Simulation summary

When Ga4SbP3 in #215 is calculated with GFN1-xTB (tight binding), the HV (empirical estimate) is 4.951 GPa, the longitudinal wave velocity of the polycrystalline aggregate is 5.080 km s⁻¹, the vt (polycrystal) is 2.767 km s⁻¹ and the Debye temperature from elastic constants is 318.9 K.
Measurements on InN (P63mc) find a Vickers hardness of 11.2 GPa and a Debye temperature of 660 K (298 K). We ran r2SCAN on InN in #216 and found that its HV (empirical estimate) is 8.344 GPa, its longitudinal wave velocity of the polycrystalline aggregate is 5.580 km s⁻¹, its vt (polycrystal) is 2.845 km s⁻¹ and its Debye temperature from elastic constants is 379.3 K.
Experimentally, AlP (F-43m) has a Knoop hardness of 500 kgf/mm², or 4.9 GPa (zincblende, 300 K) and a Debye temperature of 687 K (300 K). When zinc-blende AlP in #216 is calculated with GFN1-xTB (tight binding), the HV (empirical estimate) is 5.742 GPa, the longitudinal wave velocity of the polycrystalline aggregate is 7.349 km s⁻¹, the vt (polycrystal) is 4.122 km s⁻¹ and the Debye temperature from elastic constants is 491.1 K.
As measured, Sn (Fd-3m) has a Debye temperature of 210 K (gray, calorimetric, low-temperature limit). As measured, Sn (I41/amd) has a longitudinal speed of sound of 3.32 km/s (polycrystal, 295 K) and a transverse speed of sound of 1.67 km/s (293 K, isotropic solid). As measured, Sn (body-centred tetragonal, I41/amd) has a Vickers hardness of 5.2 kgf/mm². When diamond cubic Sn is calculated with GFN1-xTB (tight binding), the HV (empirical estimate) is 2.426 GPa, the longitudinal wave velocity of the polycrystalline aggregate is 3.741 km s⁻¹, the vt (polycrystal) is 1.675 km s⁻¹ and the Debye temperature from elastic constants is 172.9 K.
When Al4As3P in P-43m is calculated with GFN1-xTB (tight binding), the HV (empirical estimate) is 4.600 GPa, the longitudinal wave velocity of the polycrystalline aggregate is 5.596 km s⁻¹, the vt (polycrystal) is 2.948 km s⁻¹ and the Debye temperature from elastic constants is 352.7 K.
In experiments on Ge (Fd-3m), the Vickers hardness is 780 kgf/mm² (diamond), the longitudinal speed of sound is 5.41 km/s, the transverse speed of sound is 3.18 km/s (298 K, quasi-isotropic) and the Debye temperature is 366 K. We ran WC on diamond-cubic Ge and found that its HV (empirical estimate) is 6.963 GPa, its longitudinal wave velocity of the polycrystalline aggregate is 4.972 km s⁻¹, its vt (polycrystal) is 2.966 km s⁻¹ and its Debye temperature from elastic constants is 343.6 K.
We ran PET-OMat-S (machine-learned potential) on Ge5SiN8 in #216 and found that its HV (empirical estimate) is 25.94 GPa, its longitudinal wave velocity of the polycrystalline aggregate is 8.644 km s⁻¹, its vt (polycrystal) is 5.343 km s⁻¹ and its Debye temperature from elastic constants is 816.5 K.
In the lab, GaSb (F-43m) shows a Vickers hardness of 3.9 GPa, a longitudinal speed of sound of 4.3 km/s, a transverse speed of sound of 2.52 km/s and a Debye temperature of 267 K (sphalerite, 298 K). When zinc-blende GaSb in F-43m is calculated with vdW-DF2, the HV (empirical estimate) is 3.042 GPa, the longitudinal wave velocity of the polycrystalline aggregate is 3.475 km s⁻¹, the vt (polycrystal) is 2.069 km s⁻¹ and the Debye temperature from elastic constants is 210.9 K.
We ran PBEsol on Al4PN3 in #215 (remark: doubtful) and found that its HV (empirical estimate) is 11.98 GPa, its longitudinal wave velocity of the polycrystalline aggregate is 9.375 km s⁻¹, its vt (polycrystal) is 5.162 km s⁻¹ and its Debye temperature from elastic constants is 735.8 K.
When In4PN3 in #215 is calculated with GFN1-xTB (tight binding), the HV (empirical estimate) is 3.628 GPa, the longitudinal wave velocity of the polycrystalline aggregate is 4.312 km s⁻¹, the vt (polycrystal) is 2.067 km s⁻¹ and the Debye temperature from elastic constants is 256.4 K.
When Sn7Si in #215 is calculated with PET-MAD-S 1.6 (machine-learned potential), the HV (empirical estimate) is 3.036 GPa, the longitudinal wave velocity of the polycrystalline aggregate is 3.596 km s⁻¹, the vt (polycrystal) is 1.938 km s⁻¹ and the Debye temperature from elastic constants is 200.2 K.
Experiment gives GaP (F-43m) a Knoop hardness of 9 GPa, a longitudinal speed of sound of 6.32 km/s (298 K), a transverse speed of sound of 3.75 km/s and a Debye temperature of 436 K (calorimetric, low-temperature limit). When zinc-blende GaP in #216 is calculated with PET-OMat-S (machine-learned potential), the HV (empirical estimate) is 7.489 GPa, the longitudinal wave velocity of the polycrystalline aggregate is 5.938 km s⁻¹, the vt (polycrystal) is 3.518 km s⁻¹ and the Debye temperature from elastic constants is 421.4 K.
In experiments on C (Fd-3m), the Knoop hardness is 7000 kgf/mm², or 68.65 GPa (diamond, natural), the longitudinal speed of sound is 18.2 km/s (diamond, 298 K), the transverse speed of sound is 12.31 km/s (cubic, 298 K, quasi-isotropic) and the Debye temperature is 1840 K (diamond, approximate value). We ran SevenNet-0 (machine-learned potential) on C in Fd-3m and found that its HV (empirical estimate) is 41.42 GPa, its longitudinal wave velocity of the polycrystalline aggregate is 14.71 km s⁻¹, its vt (polycrystal) is 8.849 km s⁻¹ and its Debye temperature from elastic constants is 1632 K.
In the lab, GaAs (F-43m) shows a Knoop hardness of 7.35 GPa (Knoop microindentation), a longitudinal speed of sound of 5.24 km/s and a transverse speed of sound of 3.35 km/s (single crystal, 300 K, piezoelectrically active shear mode). In the lab, GaAs (zincblende, F-43m) shows a Debye temperature of 344 K (300 K). When SC16 GaAs is calculated with RPBE, the HV (empirical estimate) is 5.780 GPa, the longitudinal wave velocity of the polycrystalline aggregate is 4.479 km s⁻¹, the vt (polycrystal) is 2.725 km s⁻¹ and the Debye temperature from elastic constants is 313.8 K.
We ran PBEsol on Sn5C3 in #215 and found that its HV (empirical estimate) is 5.279 GPa, its longitudinal wave velocity of the polycrystalline aggregate is 4.570 km s⁻¹, its vt (polycrystal) is 2.315 km s⁻¹ and its Debye temperature from elastic constants is 284.5 K.
In the lab, Si (Fd-3m) shows a microindentation hardness of 11.27 GPa, a longitudinal speed of sound of 9101 m/s, a transverse speed of sound of 5.34 km/s and a Debye temperature of 647 K (diamond, 0 K). When diamond cubic Si in Fd-3m is calculated with CHGNet 0.3.0 (machine-learned potential), the HV (empirical estimate) is 6.334 GPa, the longitudinal wave velocity of the polycrystalline aggregate is 7.411 km s⁻¹, the vt (polycrystal) is 4.279 km s⁻¹ and the Debye temperature from elastic constants is 518.0 K.
When SnSi7 in #215 is calculated with PET-OMat-S (machine-learned potential), the HV (empirical estimate) is 7.671 GPa, the longitudinal wave velocity of the polycrystalline aggregate is 7.014 km s⁻¹, the vt (polycrystal) is 4.137 km s⁻¹ and the Debye temperature from elastic constants is 486.7 K.
We ran PET-OMat-S (machine-learned potential) on In3GaAs4 in #215 and found that its HV (empirical estimate) is 4.064 GPa, its longitudinal wave velocity of the polycrystalline aggregate is 4.060 km s⁻¹, its vt (polycrystal) is 2.261 km s⁻¹ and its Debye temperature from elastic constants is 246.4 K.
When Ga4P3N in P-43m is calculated with LDA, the HV (empirical estimate) is 9.184 GPa, the longitudinal wave velocity of the polycrystalline aggregate is 6.347 km s⁻¹, the vt (polycrystal) is 3.626 km s⁻¹ and the Debye temperature from elastic constants is 463.7 K.
In experiments on InSb (F-43m), the Knoop hardness is 2.16 GPa, the longitudinal speed of sound is 3.4 km/s, the transverse speed of sound is 1.91 km/s (293 K) and the Debye temperature is 205 K (from elastic constants, ultrasonic elastic constants at low temperature). We ran LDA on zinc-blende InSb in #216 and found that its HV (empirical estimate) is 3.340 GPa, its longitudinal wave velocity of the polycrystalline aggregate is 3.612 km s⁻¹, its vt (polycrystal) is 1.957 km s⁻¹ and its Debye temperature from elastic constants is 200.7 K.